Within PBEsol, phoenicochroite (Pb2CrO5) ([100] axis strained uniaxially by +0.8%) is found to have a volume of 16.1 Å³/atom. Experiment gives unstrained Pb2CrO5 (C2/m) a volume of 16.03 Å³/atom (diffraction). Ge2SeTe (Pmn21, orthorhombic) was studied in GW (G₀W₀@PBEsol), where its calculated smallest direct gap equals 0.879 eV. VCoSi (F-43m) (+3% uniaxial strain along [001]) was studied in PBE (remark: doubtful), where its static dielectric constant equals 44.6. B1 RbBr ((001) in-plane biaxial strain of +1%) was studied in PBEsol, where its density equals 3.362 g/cm³, its mean distance to the nearest neighbour equals 3.415 Å, its shortest distance from Rb to its first shell of neighbours equals 3.415 Å, its longest distance from Rb to its first shell of neighbours equals 3.458 Å and its strain normal to the (001) plane equals -0.244 %. In the lab, unstrained RbBr (cubic, Fm-3m) shows a density of 3.35 g/cm³ (298 K). PtSb (P63/mmc) (on the lattice of PtBi) was studied in PBE, where its mean distance to the nearest neighbour equals 2.847 Å and its mean distance from the Sb site to its 6 nearest neighbours equals 2.912 Å. Within PET-OMAD-S (machine-learned potential), BiTe (Fm-3m) (+1.5% biaxial strain in the (110) plane, other dimensions held) is found to have an energy relative to the unstrained cell of 4.988 meV/atom and a mean in-plane stress, positive in tension of 1.475 GPa. WSSe (P-6m2, hexagonal) was studied in GW (G₀W₀@PBE) (remark: doubtful), where its calculated band gap equals 1.33 eV. When WSSe (P3m1) is measured, the optical gap is 1.9 eV (film, 1 layer, 0 K, photoluminescence). An isolated sheet of WS2 was studied in PET-OMat-S+D3(BJ) (machine-learned potential), where its lowest optical phonon at the zone centre (negative if imaginary) equals 290.7 cm⁻¹. W2SSe3 (P-3m1) was studied in r2SCAN (remark: doubtful: it includes the strain energy of another functional's geometry), where its formation energy equals -0.66 eV/atom. SiGe (Pmm2, orthorhombic) was studied in SevenNet-0 (machine-learned potential), where its bulk modulus equals 71 GPa. Within optB88-vdW, Cd3HgS3Se (P3m1, trigonal) (remark: doubtful: the gap is so narrow that the bands may be inverted) is found to have a hole mass (harmonic mean over directions) of 0.117 m_e. Within PBE, CdCa5O6 (Cm, monoclinic) ([100] axis strained uniaxially by +1.5%) is found to have a hole mass (harmonic mean over directions) of 2.006 m_e. Within WC, an isolated sheet of WTe2 (both in-plane lattice constants changed by +1%) is found to have an electron affinity of 3.63 eV. Within Stillinger-Weber (force field), Zn3SSe2 (I-4m2) (-3% uniaxial strain along [001]) is found to have a lowest optical phonon at the zone centre (negative if imaginary) of 93.18 cm⁻¹. Ta4OSe7 (P3m1) was studied in PBEsol (remark: doubtful: it includes the strain energy of another functional's geometry), where its formation energy equals -0.95 eV/atom. α-Rh2O3 ((0001) in-plane biaxial strain of +2%) was studied in HSE06, where its calculated smallest direct gap equals 2.548 eV. When unstrained Rh2O3 (III, Pbca) is measured, the band gap is 1.2 eV. Within PBEsol, InSc3YN5 (Cm, monoclinic) ((010) in-plane biaxial strain of -1%) is found to have a calculated smallest direct gap of 1.240 eV. In2Ni8Se (P4/mmm, tetragonal) was studied in AM05 (remark: doubtful: it includes the strain energy of another functional's geometry), where its formation energy equals -0.12 eV/atom. Within PBE, Hf3RuN2 (Cc) is found to have a formation energy of -0.94 eV/atom. Within MACE-MPA-0 (machine-learned potential), FeCdTe2 (P-4m2, tetragonal) is found to have a volume of 32.4 Å³/atom. Hf2GeSiSe2 (P-4m2, tetragonal) was studied in r2SCAN, where its calculated band gap equals 0.00 eV. Within PBEsol, ScAlN2 (C2/m) (+1% biaxial strain in the (001) plane) is found to have a static dielectric constant of 44.3. Mg4P2Se (P4/mmm, tetragonal) was studied in LDA (VWN), where its density of states within about 0.2 eV of the Fermi level equals 0.425 states/eV per atom. PdSb (F-43m, cubic) was studied in SCAN, where its density of states within about 0.2 eV of the Fermi level equals 0.707 states/eV per atom. Ag5PS4Cl2 (Amm2, orthorhombic) was studied in RPBE, where its calculated smallest direct gap equals 1.804 eV. Within SCAN, antiferrodistortive TiSrO3 (remark: doubtful: it includes the strain energy of another functional's geometry) is found to have an energy relative to the P63/mmc structure of -47.69 meV/atom. Within PBE, ZrHfGe2O8 (I-4, tetragonal) (+3% (100) biaxial strain, out-of-plane dimension fixed) is found to have a mean distance to the nearest neighbour of 1.874 Å, a shortest distance from O to its first shell of neighbours of 1.817 Å and a longest distance from O to its first shell of neighbours of 1.820 Å. Within PET-MAD-S 1.6 (machine-learned potential), CuAg2Ge (P3m1, trigonal) (at a pressure of 5 GPa) is found to have a volume of 15.3 Å³/atom. NbRuBa2O6 (P4/mmm, tetragonal) was studied in r2SCAN, where its density of states within about 0.2 eV of the Fermi level equals 0.203 states/eV per atom and its largest spin moment on one atom equals 0.918 μB. Within PBEsol, Sn3Se2Te (I4/mmm, tetragonal) ((100) in-plane biaxial strain of -1%) is found to have an energy relative to the unstrained cell of 1.553 meV/atom and a mean in-plane stress, positive in tension of -0.823 GPa. Pt was studied in r2SCAN, where its volume equals 15.3 Å³/atom. As measured, it has a volume of 15.08 Å³/atom (diffraction). Within EAM (force field), ReW3 (P2/m, monoclinic) is found to have a lowest optical phonon at the zone centre (negative if imaginary) of 117.2 cm⁻¹.